Compound, Symmetry, System, experimental value, Method, Remark, Result
CsGaO2, Fd-3m, -, -, DFT (LDA), -, cell volume per atom 18.2 Å³ per atom
In2Al4As5P, P3m1, -, -, SOGGA, -, ΔHf -0.27 eV atom⁻¹
Ca3Al3Sn2NbO14, #150, -, -, hybrid DFT (HSE06), -, effective mass of electrons 0.53 m0
KTaO2, P63/mmc, -, -, SevenNet-0+D3(BJ) (machine-learned potential), -, isotropic shear modulus μ (Hill approximation) 55.77 GPa; E_VRH 148.6 GPa; stiffness matrix element C11 297.3 GPa; stiffness matrix element C12 185.5 GPa; stiffness matrix element C13 72.23 GPa; stiffness matrix element C33 175.3 GPa
Co2Au5Si, Pbam, -, -, optB86b-vdW, -, density of states within about 0.4 eV of the Fermi energy 0.739 states/eV per atom; spin polarization around the Fermi energy -45.98 %; largest local magnetic moment (spin contribution) 0.910 μ_B
Hf4SnS4Se6, P3m1, +1% uniaxial strain along [1-100], -, DFT (LDA), -, computed band gap 0.29 eV
SrPtO3, #74, -, -, DFT (r2SCAN), doubtful, effective mass of electrons 2.04 m0
La2MnPd3P4, #115, -, -, SevenNet-0 (machine-learned potential), not the ground state, isotropic shear modulus μ (Hill approximation) 22.55 GPa; E_VRH 62.32 GPa; stiffness matrix element C11 121.7 GPa; stiffness matrix element C12 85.71 GPa; stiffness matrix element C13 64.80 GPa; stiffness matrix element C33 118.0 GPa
Ba2Ca2Sb2Se, I4/mmm, -, -, WC, -, lowest zone-center optical phonon frequency (negative if imaginary) 30.79 cm⁻¹
SnVS2Se2, #164, -, -, rVV10, -, Hill-averaged Poisson ratio 0.279
VSe, #63, -, -, DFT-PBEsol, -, cell parameter a 3.785 Å; unit cell dimension b 5.970 Å; c-axis lattice parameter 5.942 Å; density ρ 6.425 g/cc; mean nearest-neighbour (NN) spacing 2.555 Å
EuCu4Sn2, #140, -, -, HISS, -, magnetization M 1.02 μB/atom
CuPN2, #122, +2.4% biaxial strain in the (001) plane, -, HSEsol, -, strong-absorption onset (α = 10 μm⁻¹) 4.662 eV; reflectance at 589 nm 15.75 %; optical constant n at 589 nm 2.316; k (589 nm) 0.000; optical constant n at 193 nm 2.560; k (193 nm) 0.921
TaPd3, #59, on the lattice of TaNi3, -, r2SCAN+rVV10, -, density of states within about 0.2 eV of the Fermi energy 0.391 states/eV per atom
Ta4Pd, #87, -, -, DFT (r2SCAN), -, density of states within about 0.2 eV of the Fermi energy 0.840 states/eV per atom
Ti4Ga2Sn5Ge, #8, -, -, vdW-DF-C09, -, density of states within about 0.4 eV of the Fermi energy 0.440 states/eV per atom
HfPd2In, #123, -1.5% uniaxial strain along [100], -, HSEsol, -, density of states within about 0.2 eV of the Fermi energy 0.344 states/eV per atom; mean Fermi velocity ⟨vF⟩ 5.415 10⁵ m/s; strain energy 0.820 meV per atom; uniaxial stress (tension positive) -1.373 GPa
NbTi2O6, P312, -, -, SevenNet-l3i5 (machine-learned potential), -, lowest zone-center optical phonon frequency (negative if imaginary) 53.13 cm⁻¹
Pt3Ni2, #2, spins ferromagnetic, -, DFT-PBEsol, -, density of states within about 0.2 eV of the Fermi energy 1.567 states/eV per atom; spin polarization around the Fermi energy -44.51 %; largest local magnetic moment (spin contribution) 0.744 μ_B
Hf2TaSnS8, #156, -, -, rVV10, -, stiffness matrix element C33 43.14 GPa; stiffness matrix element C44 10.61 GPa; Hill-averaged Poisson ratio 0.245
FeNi2Se4, #12, spins up-up-down, -, BLYP, doubtful: it includes the strain energy of another functional's geometry, energy relative to the FM-initialized state -4.629 meV per Fe atom
SrAuCu4, #187, -, -, optB88-vdW, -, density of states within about 0.2 eV of the Fermi energy 0.425 states/eV per atom
C8H4Cl2N2, #15, at 8 GPa, -, rVV10, -, lowest zone-center optical phonon frequency (negative if imaginary) 70.91 cm⁻¹
K3BBi2, #15, -, -, rSCAN, -, effective mass of electrons 0.50 m0
Ag2HgSnS3Se, #6, -, -, DFT-PBEsol, -, ΔHf -0.16 eV atom⁻¹
Na2ThSb2, #164, -, -, r2SCAN+SOC, -, effective mass of electrons 0.66 m0
stannite Ag2ZnSiSe4, -, -, -, DFT (r2SCAN), -, density ρ 5.375 g/cc; mean nearest-neighbour (NN) spacing 2.407 Å; cell parameter a 5.560 Å; c-axis lattice parameter 12.49 Å; average distance from the Zn site to its 4 nearest neighbors 2.491 Å
L12 Fe3Ga, -, -, -, DFT-PBEsol, -, density of states within about 0.2 eV of the Fermi energy 0.559 states/eV per atom; mean Fermi velocity ⟨vF⟩ 2.665 10⁵ m/s; spin polarization around the Fermi energy -5.52 %; isotropic shear modulus μ (Hill approximation) 67.10 GPa; E_VRH 180.0 GPa; stiffness matrix element C11 218.3 GPa
MnAl6Si2, #189, -, -, HISS, -, bulk modulus 112 GPa
Cd5SeTe4, I-4m2, -, -, vdW-DF2, -, cell volume per atom 36.9 Å³ per atom
TaS2, R-3m, -1% uniaxial strain along [0001], unstrained TaS2 (Fmm2): volume = 35.06 Å³/atom (diffraction), rev-vdW-DF2, -, cell volume per atom 19.2 Å³ per atom
Ti2NbMoSi4, Pmmm, -, -, DFT (r2SCAN), -, ΔHf -0.39 eV atom⁻¹